HSE12 run on Be6 Ni1 O8 (No. 225) finished: cell volume per atom = 7 Å³ per atom
SevenNet-0 (machine-learned potential) run on C1 Fe3 Mg1 (No. 221) finished: cell volume per atom = 11 Å³ per atom
MACE-MPA-0 (machine-learned potential) run on LuCrO4 (I41/amd) finished: cell volume per atom = 13 Å³ per atom [lab value: volume = 12.71 Å³/atom (diffraction)]
SOGGA11 run on Al4 Au8 Ba3 Sn4 Sr1 (No. 107) finished: cell volume per atom = 25 Å³ per atom
r²SCAN run on YP5 (yttrium pentaphosphide) (No. 11) finished: cell volume per atom = 20 Å³ per atom
r²SCAN run on Hf2 In3 Mg1 (No. 65) finished: cell volume per atom = 21 Å³ per atom
PBEsol run on B4 U1 W1 (No. 65) finished: cell volume per atom = 10 Å³ per atom
SevenNet-0 (machine-learned potential) run on O5 Ta1 V1 (No. 85) finished: cell volume per atom = 14 Å³ per atom [lab value: O5 Ta1 V1 (Pnma): volume = 16.19 Å³/atom (diffraction)]
PBEsol run on Hf2 Ni1 P1 (No. 11) finished: cell volume per atom = 16 Å³ per atom
r2SCAN+rVV10+SOC run on Al1 In1 Ti2 (No. 123) finished: cell volume per atom = 17 Å³ per atom
PET-MAD-S 1.6 (machine-learned potential) run on Mg3Bi2 (magnesium bismuthide) (No. 167) finished: cell volume per atom = 29 Å³ per atom
r²SCAN run on Fe2 Ni5 Pd4 (No. 12) finished: cell volume per atom = 13 Å³ per atom
PBEsol run on Mo4 Sn1 V1 (No. 65) finished: cell volume per atom = 16 Å³ per atom
rVV10 run on Pt1 Te6 V2 (No. 12) finished: cell volume per atom = 27 Å³ per atom
r²SCAN run on Al1 C2 Ga1 Ta4 (No. 38) finished: cell volume per atom = 14 Å³ per atom
PBEsol run on Ag3 Al1 Ga6 In2 La3 (No. 22) finished: cell volume per atom = 21 Å³ per atom